First-principles data

BEEF-vdW run on LuPt₃B in P4mm, no. 99 finished: D(E) averaged from about 0.2 eV below to about 0.2 eV above EF = 0.188 states/eV per atom
DFT-PBEsol run on Ni₂Al₃ in P6₃/mmc, no. 194 finished: D(E) averaged from about 0.2 eV below to about 0.2 eV above EF = 0.462 states/eV per atom, Voigt–Reuss–Hill shear modulus = 33.30 GPa, VRH-averaged elastic modulus E = 91.69 GPa, single-crystal elastic constant C11 = 159.5 GPa, single-crystal elastic constant C12 = 102.3 GPa, single-crystal elastic constant C13 = 107.6 GPa [lab value: Ni2Al3 (P-3m1): Young's modulus = 229 GPa (nanoindentation)]
DFT-PBEsol run on Zr₂WNi in P4/mmm, no. 123 finished: D(E) averaged from about 0.2 eV below to about 0.2 eV above EF = 0.870 states/eV per atom, average vF = 3.538 10⁵ m/s, Voigt–Reuss–Hill shear modulus = 49.95 GPa, VRH-averaged elastic modulus E = 135.6 GPa, single-crystal elastic constant C11 = 232.5 GPa, single-crystal elastic constant C12 = 145.3 GPa
DFT-PBEsol run on Ag₂Te₂Se in C2/m, no. 12 finished: D(E) averaged from about 0.2 eV below to about 0.2 eV above EF = 0.548 states/eV per atom